DFT results

| formula | space group | system | method | remark | result | experiment |
|---|---|---|---|---|---|---|
| Ni2Te | Cmcm | - | r²SCAN+rVV10 | - | lowest optical phonon at the zone centre (negative if imaginary) 80.22 cm⁻¹ | - |
| rhombohedral BiFeO3 | R3c | - | MACE-MPA-0 (machine-learned potential) | - | volume 13.1 Å³ per atom | volume 12.36 Å³/atom (296 K, diffraction) |
| TaMo7 | P4/mmm | - | HSE06 | doubtful | density of states within about 0.2 eV of the Fermi level 0.449 states/eV per atom | - |
| RbKAuP | Ama2 | - | MACE-MPA-0 (machine-learned potential) | doubtful: it relaxed to a cell whose proportions differ from the given one's by over 8%; without LO-TO splitting | top optical phonon 291 cm⁻¹ | - |
| W2Mo2S7Se | P3m1 | +1.5% biaxial strain in the (0001) plane, other dimensions held | HSE06+D3(BJ) | - | lowest optical phonon at the zone centre (negative if imaginary) 22.44 cm⁻¹ | - |
| BiSbS2F2 | Pmn21 | - | LDA | doubtful: it includes the strain energy of another functional's geometry | energy of formation -1.38 eV per atom | - |
| CaMg2Cu4 | I4/mmm | - | r2SCAN | - | lattice constant a 6.600 Å; lattice constant c 5.407 Å; density 4.835 g/cm³; mean distance to the nearest neighbour 2.580 Å | - |
| ZnWF6 | R-3 | - | MACE-MPA-0 (machine-learned potential) | without LO-TO splitting | top optical phonon 618 cm⁻¹ | - |
| InGaNAs | R3m | -3% biaxial strain in the (0001) plane | PBEsol | - | volume 18.1 Å³ per atom | - |
| ordered KGa0.5Al0.5O2 | P2/m | - | r²SCAN+rVV10 | - | volume 11.5 Å³ per atom | - |
| ordered CsSnBr2.5I0.5 | Amm2 | - | SevenNet-l3i5 (machine-learned potential) | - | highest zone-centre vibration of the computed cell 155.0 cm⁻¹ | - |
| NaLi2BiI6 | R3 | +1.5% biaxial strain in the (0001) plane | r2SCAN | - | energy relative to the unstrained cell 1.468 meV/atom; mean in-plane stress, positive in tension 0.423 GPa | - |
| BeZn3Se3Te | R3m | - | PET-OMat-S (machine-learned potential) | - | volume 23.5 Å³ per atom | - |
| K3GeSe3 | C2/m | -3.6% biaxial strain in the (010) plane, other dimensions held | PBEsol | - | mean in-plane stress, positive in tension -2.263 GPa | - |
| tetragonal scheelite BiVO4 | - | -1% biaxial strain in the (001) plane | r2SCAN | without LO-TO splitting | top optical phonon 832 cm⁻¹ | unstrained BiVO4 (monoclinic scheelite (clinobisvanite), C2/c): highest zone-centre phonon 826 cm⁻¹ (powder, Raman spectroscopy) |
| ordered ZnSe0.25Te0.75 | Cmmm | - | PET-OMat-S (machine-learned potential) | - | energy of formation -0.22 eV per atom | - |
| ordered In0.25Al0.75Sb0.5As0.5 | R3m | - | vdW-DF2 | - | lowest optical phonon at the zone centre (negative if imaginary) 37.67 cm⁻¹ | - |
| ordered Cd0.25Zn0.75S | R3m | at 3 GPa | DD-r²SCANH | - | calculated smallest direct gap 3.363 eV | Cd0.25Zn0.75S (alloy, P63mc): band gap 3.2 eV (film, optical absorption) |
| IrSi2 | Fm-3m | - | revTPSS | - | density of states within about 0.2 eV of the Fermi level 0.326 states/eV per atom; mean Fermi velocity 8.113 10⁵ m/s | - |
| ZrRuNiGa | F-43m | - | r2SCAN | - | density of states within about 0.2 eV of the Fermi level 0.700 states/eV per atom; mean Fermi velocity 3.606 10⁵ m/s; Drude plasma energy (mean over directions) 4.355 eV; resistivity times mean free path, ρλ (mean over directions) 10.23 10⁻¹⁶ Ω m² | - |
| CsIF6 | R-3 | - | LDA | doubtful | hole mass (harmonic mean over directions) 3.980 m_e | - |
| Li2AgBiS4 | I-42m | - | r2SCAN | - | volume 23.1 Å³ per atom | - |
| beta-NaS | P63/mmc | +3% biaxial strain in the (0001) plane | LDA | - | calculated smallest direct gap 1.252 eV | - |
| Al2SSe2 | Cc | - | PBEsol | - | volume 23.6 Å³ per atom | - |